Simulation summary

[DFT-r2SCAN] CoAgCu6 in No. 10: net magnetization = 0.23 μB/atom
[DFT (LDA)] Ca3SnF2 in No. 63, under 1 GPa pressure: calculated lowest direct band-gap energy E_dir = 0.988 eV
[revTPSS] Sr2HfNbSe6 in No. 123: reflectivity R(λ = 589 nm) = 40.79 %, refractive index at 589 nm = 2.244, extinction coefficient at 589 nm = 2.153, refractive index at 193 nm = 1.659, extinction coefficient at 193 nm = 1.424
[DFT-PBEsol] Cu3In2Bi in No. 38: electronic density of states near the Fermi level (within about 0.2 eV) = 0.339 states/eV per atom
[GFN1-xTB (tight binding)] Ga3AlPAs3 in No. 156, -1% biaxial strain parallel to (10-10): average volume per atom = 22.7 Å^3/atom
[DFT-PBEsol] Co5Si3 in No. 65, lattice parameters set to Co5Ge3 values: mean nearest-neighbor separation = 2.383 angstrom, avg. 1NN shell distance (Si site) = 2.450 angstrom
[DFT-PBEsol] Ag5F4I in No. 87, +2.25% biaxial strain parallel to (001): average volume per atom = 17.2 Å^3/atom
[DFT-r2SCAN] MoFe2B4 in No. 71, -1% biaxial strain parallel to (001): a-axis lattice constant = 2.973 angstrom, unit-cell parameter b = 3.014 angstrom, c-axis length = 12.73 angstrom, D_calc = 7.302 g/cm^3, mean nearest-neighbor separation = 1.946 angstrom, smallest first-neighbour distance of molybdenum = 2.309 angstrom [measured: MoFe2B4 (Immm): a = 2.987, b = 3.097, c = 12.75 Å (single crystal, 293 K, single-crystal X-ray diffraction, on the paper's own axes)]